Calculated properties

compound; symmetry; theory; volume [Å³ per atom]; experimental value
monoclinic Ca₂PtScO₆; P2₁/c, #14; DFT-r2SCAN; 11.9; -
monoclinic C₅H₄Br₂S₄; P2₁/c, #14; r²SCAN+rVV10; 16.4; volume = 17.46 Å³/atom (294 K, diffraction)